According to r2SCAN meta-GGA, Ni8Zn in I4/mmm has a max. atomic moment of 0.68 μ_B, a volume magnetization μ0M of 0.57 T, an absolute spin polarisation at the Fermi level of 71 % and an E(lowest non-FM order) − E(FM) of 46 meV per magnetic atom.
At the r2SCAN+rVV10 level, Sr₂Lu₂S₅ in Amm2 shows a magnetic moment of 0.00 Bohr magnetons per atom.
At the HSE06 hybrid DFT level, Fe₃VO₆ in Pna2₁ shows a heat of formation of -1.99 eV/atom.
According to r2SCAN meta-GGA, Sr₂SiP₄ in I4̄2d has an electronic part of the relative permittivity at the r²SCAN level of 8.77.
At the r2SCAN meta-GGA level, ScMgMn₂Ni₈ in P4̄m2 shows a magnetic moment of 1.00 Bohr magnetons per atom.
At the r2SCAN meta-GGA level, Os3Te8 in R-3 shows a shear modulus μ of 56.7 GPa and a Young's modulus E of 136 GPa.
At the r2SCAN meta-GGA level, Sr₄Au₉In₁₃ in P6̄m2 shows a D_calc of 9.55 g/cc, a decomposition energy ΔEd (compound minus competing phases) of -5 meV per atom, an E_coh of 3.22 eV/atom and an electronic density of states at the Fermi level N(EF) of 0.41 per eV per atom.
At the r2SCAN+U level, FeRuO₃ in Pc shows a volume per atom of 10.1 Å3/atom.
At the DFT (PBE) level, Cr₃Ir₃SiP₂ in Amm2 shows a max. atomic moment of 2.73 μ_B, a volume magnetization μ0M of 0.00 T, an absolute spin polarisation at the Fermi level of 0.0 % and an E(lowest non-FM order) − E(FM) of -194.6 meV per magnetic atom.
According to r2SCAN meta-GGA, RbZn₄SbAs₂ in P4mm has a magnetic moment of 0.00 Bohr magnetons per atom.
At the r2SCAN meta-GGA level, GdZnI5 in C2/c (remark: the magnetic order is undecided) shows a magnetic moment of 0.00 Bohr magnetons per atom.
At the r2SCAN+rVV10 level, HgAu₂TeS in P3₁ shows a volume per atom of 27.7 Å3/atom.
According to DFT (PBEsol), EuGeSbO6 in P312 has a PBEsol bandgap without the f bands for the valence state in the Hubbard-I approximation of 3.6 eV.
At the r2SCAN+U level, Sr₂NiRhO₆ in C2/m shows a max. atomic moment of 0.51 μ_B, a volume magnetization μ0M of 0.09 T and an E(lowest non-FM order) − E(FM) of 5 meV per magnetic atom.
At the an optimally tuned hybrid (PBE-based, with a spin-orbit correction) level, AgBS2 in I-42d shows a computed direct–fundamental bandgap difference (optimally tuned hybrid functional) of 0.15 eV.
At the r2SCAN meta-GGA level, RbWSbO₆ in Ima2 shows a volume per atom of 15.2 Å3/atom.
At the r2SCAN meta-GGA level, KCa2Fe4As4F2 in I4/mmm shows a magnetic moment of 0.00 Bohr magnetons per atom.
According to DD-r2SCANH, lithium calcium aluminium fluoride in R3 has a computed band gap of 13.95 eV. Experiment gives LiCaAlF6 (P-31c) a band gap of 12.65 eV (single crystal, synchrotron VUV reflection and luminescence excitation spectra).
At the r2SCAN meta-GGA level, BaZn(BO₃)F in P6̄ shows a shear modulus μ of 32 GPa and a Young's modulus E of 86 GPa.
According to r2SCAN meta-GGA, V₃BC in C2/m has a magnetic moment of 0.00 Bohr magnetons per atom.
According to r2SCAN meta-GGA, sodium metaniobate in P6₃/m has a magnetic moment of 0.00 Bohr magnetons per atom.
According to r2SCAN meta-GGA, Na₃NiO₃ in C2/m has a heat of formation of -1.35 eV/atom.
At the r2SCAN meta-GGA level, Pb₂VO₄ in I4/mmm shows a volume per atom of 13.9 Å3/atom.
According to r2SCAN+rVV10, Sb₂TeSe₂ in R3m has a heat of formation of -0.23 eV/atom.
At the RPBE level, MgBe₄TeSe₄ in P2₁ (compare: mixture) shows a volume V from the Hammer–Hansen–Nørskov functional (RPBE) of 20.65 Å3/atom and an energy of formation E_f at the RPBE level of -0.727 eV/atom.
According to r2SCAN+U+rVV10, defect pyrochlore RbNiCrF₆ in Imma has a D_calc of 3.92 g/cc and a decomposition energy ΔEd (compound minus competing phases) of -1 meV per atom.
At the r2SCAN+rVV10 level, MgMn₄ZnAs₄ in I4̄2m shows a decomposition energy ΔEd (compound minus competing phases) of 36 meV per atom.
At the r2SCAN meta-GGA level, EuSbO₂I in Cmcm shows a computed minimum vertical gap between the valence and conduction bands of 0.40 eV.
At the r2SCAN meta-GGA level, NaCoSi in P4/nmm shows a shear modulus μ of 35 GPa and a Young's modulus E of 84 GPa.
According to r2SCAN meta-GGA, TaNbC₂ in Fd3̄m has a center of gravity of the occupied Ta d-projected DOS of -5.18 eV.
According to r2SCAN meta-GGA, trigermanium tetranitride in P6₃/mmc has a magnetic moment of 0.00 Bohr magnetons per atom.
According to DFT (PBE), MnH₂BO₃(OH) in P2₁ has a D_calc of 2.29 g/cc and an E_coh of 4.76 eV/atom.